Simulation summary

crystal, symmetry, case, method, result, experiment
Ni3Sn-type Mn3Sn, -, -, r2SCAN, C13 25.19 GPa; C33 150.9 GPa; C44 60.87 GPa; maximum local spin moment 3.831 μ_B; Poisson's ratio (Hill) 0.143; longitudinal sound speed in the polycrystalline material 4.284 km/s, "C13 18.1 GPa (hexagonal kagome, antiferromagnetic, single crystal, 300 K, resonant ultrasound spectroscopy), C33 165.3 GPa (hexagonal kagome, antiferromagnetic, single crystal, 300 K, resonant ultrasound spectroscopy), C44 52 GPa (hexagonal kagome, antiferromagnetic, single crystal, 300 K, resonant ultrasound spectroscopy), ordered moment 3 μB (hexagonal, AB-stacked breathing kagome, for Mn, neutron diffraction)"
InGa4Al2Sb7, R3m, "biaxially strained by -4.5% in the (0001) plane, cell otherwise fixed", HSE06, calculated band gap 0.83 eV, -
LaSc3O6, R-3, -, HSE06, calculated E_g (direct) 5.760 eV; median photon energy of the optical transitions 10.02 eV, -
Cu2CdGeS2Se2, C2, -, HSE06, calculated E_g (direct) 1.298 eV, -
Ge2Bi2Te5, P1, P1 atomic arrangement with 61% mixed pairs, r2SCAN, calculated band gap 0.39 eV, -
SrNiSO6, P312, -0.5% isotropic strain within the (0001) plane, PBEsol, hole effective mass m_h* harmonically averaged over directions 2.480 m_e; strain-induced change in total energy 0.684 meV atom⁻¹; avg. in-plane stress (+ = tension) -1.617 GPa, -
TaPd7, I4/mmm, +1.5% isotropic strain within the (110) plane, r2SCAN, "near-Fermi-level density of states (DOS, window half-width ≈ 0.2 eV) 0.414 states/eV per atom; strain-induced change in total energy 7.199 meV atom⁻¹; avg. in-plane stress (+ = tension) 4.920 GPa", -
RbAmO2F2, R-3m, -, PBEsol, maximum local spin moment 3.393 μ_B, -